| compound | space group | case | theory | result | measured |
|---|---|---|---|---|---|
| indium mononitride (InN) | - | - | DFT (r2SCAN) | crystal density 6.859 g/cm^3; average distance from each atom to its closest neighbor 2.161 angstrom; unit cell dimension a 3.548 angstrom; unit cell dimension c 5.722 angstrom; average distance from the In site to its 4 nearest neighbors 2.164 angstrom | density = 6.89 g/cm³ (298 K, Archimedean displacement), a = 3.548, c = 5.703 Å |
| Al2Sc2InN5 | C2/m | - | DFT (LDA) | crystal density 5.392 g/cm^3; average distance from each atom to its closest neighbor 2.105 angstrom; unit cell dimension a 10.22 angstrom; b-axis lattice constant 3.051 angstrom; unit cell dimension c 7.442 angstrom; lattice angle β of the conventional cell 119.3 deg | - |
| InAgO | Cmme | - | DFT (LDA) | crystal density 7.732 g/cm^3; average distance from each atom to its closest neighbor 2.132 angstrom; unit cell dimension a 6.853 angstrom; b-axis lattice constant 8.644 angstrom; unit cell dimension c 3.461 angstrom; average distance from the Ag site to its 2 nearest neighbors 2.084 angstrom | - |
| boron monoarsenide (BAs) | Fmm2 | - | rev-vdW-DF2 | crystal density 3.781 g/cm^3; average distance from each atom to its closest neighbor 1.955 angstrom; unit cell dimension a 3.393 angstrom; b-axis lattice constant 7.576 angstrom; unit cell dimension c 5.859 angstrom; average distance from the As site to its 3 nearest neighbors 1.956 angstrom | BAs (zincblende, F-43m): density = 5.22 g/cm³ (300 K) |
| Ca3Zn4P4 | Immm | - | DFT (PBEsol) | crystal density 4.196 g/cm^3; average distance from each atom to its closest neighbor 2.559 angstrom; unit cell dimension a 3.863 angstrom; b-axis lattice constant 7.979 angstrom; unit cell dimension c 12.98 angstrom; mean distance between the P site and its first-shell neighbors 2.649 angstrom | - |
| AlB4P5 | Fmm2 | - | PBE+D3(BJ) | crystal density 2.184 g/cm^3; average distance from each atom to its closest neighbor 1.956 angstrom; unit cell dimension a 3.390 angstrom; b-axis lattice constant 34.43 angstrom; unit cell dimension c 5.865 angstrom; average distance from the P site to its 3 nearest neighbors 1.957 angstrom | - |
| rock-salt ZrS | Fm-3m | - | DFT (PBE) | crystal density 5.731 g/cm^3; average distance from each atom to its closest neighbor 2.614 angstrom; unit cell dimension a 5.228 angstrom; average distance from the Zr site to its 6 nearest neighbors 2.614 angstrom | a = 5.25 Å (cF8) |
| wolfram (W) | Fm-3m | - | DFT (PBEsol) | crystal density 19.10 g/cm^3; average distance from each atom to its closest neighbor 2.827 angstrom; unit cell dimension a 3.998 angstrom; average distance from the W site to its 12 nearest neighbors 2.827 angstrom | W (Im-3m): density = 19.3 g/cm³ (bulk); W (cubic close packed, Fm-3m): a = 4.17 Å (film, evaporated on to cold surface) |
| CdGeO2 | P4/nmm | - | r2SCAN+rVV10 | crystal density 6.309 g/cm^3; average distance from each atom to its closest neighbor 2.166 angstrom; unit cell dimension a 3.905 angstrom; unit cell dimension c 7.493 angstrom; average distance from the Ge site to its 4 nearest neighbors 2.158 angstrom | - |
| Y2TaNbO8 | P2 | - | DFT (PBEsol) | crystal density 6.652 g/cm^3; average distance from each atom to its closest neighbor 1.973 angstrom; unit cell dimension a 5.098 angstrom; b-axis lattice constant 5.406 angstrom; unit cell dimension c 5.283 angstrom; lattice angle β of the conventional cell 96.48 deg | - |
| zinc monoxide (ZnO) | P63/mmc | - | PBE+D3(BJ) | crystal density 4.733 g/cm^3; average distance from each atom to its closest neighbor 1.892 angstrom; unit cell dimension a 3.276 angstrom; shortest Zn nearest-neighbor distance 1.892 angstrom | ZnO (hexagonal (6mm), P63mc): density = 5.68 g/cm³ (single crystal) |
| PbBeS2 | P3m1 | - | DFT (r2SCAN) | crystal density 5.094 g/cm^3; average distance from each atom to its closest neighbor 2.317 angstrom; unit cell dimension a 3.638 angstrom; unit cell dimension c 7.973 angstrom; average distance from the Be site to its 4 nearest neighbors 2.192 angstrom | - |
| InBi2FeO6 | R3 | - | DFT (PBEsol) | crystal density 8.508 g/cm^3; average distance from each atom to its closest neighbor 2.092 angstrom; unit cell dimension a 5.709 angstrom; unit cell dimension c 14.20 angstrom; average distance from the In site to its 6 nearest neighbors 2.183 angstrom | - |
| B2 ruthenium monoaluminide | Pm-3m | +2% biaxial strain in the (001) plane | DFT (PBEsol) | crystal density 7.898 g/cm^3; average distance from each atom to its closest neighbor 2.596 angstrom; shortest Al–neighbor distance in the first coordination shell 2.596 angstrom; longest Al–X distance (X = first-shell neighbor) 2.596 angstrom; ε⊥ (normal to the (001) plane) -1.865 % | unstrained RuAl (CsCl type (B2), Pm-3m): density = 7.87 g/cm³ (theoretical density) |
| Ge6Sn2Se7Te | Pm | - | DFT (PBEsol) | crystal density 5.958 g/cm^3; average distance from each atom to its closest neighbor 2.701 angstrom; unit cell dimension a 9.873 angstrom; b-axis lattice constant 4.022 angstrom; unit cell dimension c 10.09 angstrom; lattice angle β of the conventional cell 109.7 deg | - |
| Fe2CoPd | P4/mmm | - | DFT (PBEsol) | crystal density 9.487 g/cm^3; average distance from each atom to its closest neighbor 2.479 angstrom; unit cell dimension a 2.695 angstrom; unit cell dimension c 6.676 angstrom; average distance from the Pd site to its 14 nearest neighbors 2.762 angstrom | - |
| PbHgS2 | P3m1 | - | DFT (PBEsol) | crystal density 8.578 g/cm^3; average distance from each atom to its closest neighbor 2.811 angstrom; unit cell dimension a 4.037 angstrom; unit cell dimension c 19.42 angstrom; average distance from the Hg site to its 6 nearest neighbors 2.766 angstrom | - |
| cubic double perovskite barium bismuth oxide | - | - | DFT (r2SCAN) | crystal density 7.814 g/cm^3; average distance from each atom to its closest neighbor 2.330 angstrom; unit cell dimension a 8.752 angstrom; shortest Bi nearest-neighbor distance 2.122 angstrom | a = 8.776 Å (diffraction); BaBiO3 (orthorhombic): density = 7.88 g/cm³ |
| Hf2S3Te | P3m1 | - | PBE+D3(BJ) | crystal density 6.861 g/cm^3; average distance from each atom to its closest neighbor 2.590 angstrom; unit cell dimension a 3.654 angstrom; average distance from the Hf site to its 6 nearest neighbors 2.622 angstrom | - |
| Sr2HfTiO6 | Fm-3m | - | DFT (PBEsol) | crystal density 6.484 g/cm^3; average distance from each atom to its closest neighbor 2.133 angstrom; unit cell dimension a 7.988 angstrom; average distance from the Sr site to its 8 nearest neighbors 2.825 angstrom | - |
| AlCo | R-3m | - | DFT (PBE) | crystal density 5.762 g/cm^3; average distance from each atom to its closest neighbor 2.495 angstrom; unit cell dimension a 2.714 angstrom; unit cell dimension c 11.65 angstrom; average distance from the Co site to its 12 nearest neighbors 2.604 angstrom | AlCo (Pm-3m): density = 6.07 g/cm³ (pycnometric) |
| AlBNP | P-6m2 | - | PBE+D3(BJ) | crystal density 2.454 g/cm^3; average distance from each atom to its closest neighbor 1.825 angstrom; unit cell dimension a 3.161 angstrom; unit cell dimension c 6.473 angstrom; average distance from the P site to its 3 nearest neighbors 1.825 angstrom | - |
| BiSbTe3 | Cm | - | PBE+D3(BJ) | crystal density 7.462 g/cm^3; average distance from each atom to its closest neighbor 2.943 angstrom; unit cell dimension a 15.37 angstrom; b-axis lattice constant 4.278 angstrom; unit cell dimension c 9.684 angstrom; lattice angle β of the conventional cell 94.12 deg | - |
| TiNiGePb | Pmn21 | - | DFT (r2SCAN) | crystal density 8.716 g/cm^3; average distance from each atom to its closest neighbor 2.568 angstrom; unit cell dimension a 4.134 angstrom; b-axis lattice constant 6.644 angstrom; unit cell dimension c 5.359 angstrom; average distance from the Pb site to its 9 nearest neighbors 3.183 angstrom | - |
| NaLiAl2S4 | C2221 | - | DFT (PBEsol) | crystal density 2.031 g/cm^3; average distance from each atom to its closest neighbor 2.321 angstrom; unit cell dimension a 8.741 angstrom; b-axis lattice constant 9.207 angstrom; unit cell dimension c 8.619 angstrom; average distance from the S site to its 2 nearest neighbors 2.257 angstrom | - |
| Zr3S | R-3c | - | DFT (PBEsol) | crystal density 6.022 g/cm^3; average distance from each atom to its closest neighbor 2.450 angstrom; unit cell dimension a 5.843 angstrom; unit cell dimension c 17.11 angstrom; average distance from the S site to its 6 nearest neighbors 2.450 angstrom | - |
| germanium (Ge) | - | - | DFT (PBE) | crystal density 5.050 g/cm^3; average distance from each atom to its closest neighbor 2.494 angstrom; unit cell dimension a 5.760 angstrom; average distance from the Ge site to its 4 nearest neighbors 2.494 angstrom | density = 5.33 g/cm³ (300 K, intrinsic), a = 5.658 Å (diamond, table headed low temperature) |
| NaCuI2O6 | Pc | - | DFT (PBEsol) | crystal density 4.501 g/cm^3; average distance from each atom to its closest neighbor 1.887 angstrom; unit cell dimension a 5.383 angstrom; b-axis lattice constant 9.960 angstrom; unit cell dimension c 7.795 angstrom; lattice angle β of the conventional cell 129.6 deg | - |
| GeTaCSn | P3m1 | - | rev-vdW-DF2 | crystal density 8.180 g/cm^3; average distance from each atom to its closest neighbor 2.310 angstrom; unit cell dimension a 3.280 angstrom; unit cell dimension c 8.371 angstrom; average distance from the Ta site to its 3 nearest neighbors 2.046 angstrom | - |
| SrYMg4 | P63mc | - | DFT (PBEsol) | crystal density 2.743 g/cm^3; average distance from each atom to its closest neighbor 3.218 angstrom; unit cell dimension a 6.209 angstrom; unit cell dimension c 9.929 angstrom; average distance from the Y site to its 16 nearest neighbors 3.652 angstrom | - |
| W2TiN3 | P-6m2 | - | DFT (r2SCAN) | crystal density 12.58 g/cm^3; average distance from each atom to its closest neighbor 2.157 angstrom; unit cell dimension a 2.872 angstrom; unit cell dimension c 8.452 angstrom; average distance from the Ti site to its 6 nearest neighbors 2.199 angstrom | - |
| IrNiGeSi | P21/m | - | DFT (PBE) | crystal density 10.19 g/cm^3; average distance from each atom to its closest neighbor 2.377 angstrom; unit cell dimension a 5.329 angstrom; b-axis lattice constant 3.533 angstrom; unit cell dimension c 6.086 angstrom; lattice angle β of the conventional cell 90.08 deg | - |